DFT results

PBEsol+DMFT at 600 K with U = 7.4 eV and a fixed double counting predicts that Co2Be (I4/mcm) (u: 7.4, double counting: fixed, kelvin: 600) has a magnetic-ion share of the DMFT DOS at the gap edge where that share is smaller (0 if gapless or if a wide band sets the gap) of 0.0 %.

PBE gives LiMnVO4 (Cmcm) an atomic volume of 11 Å3/atom. As measured, LiMnVO4 (Cmcm) has a volume of 11.45 Å³/atom (297 K, diffraction).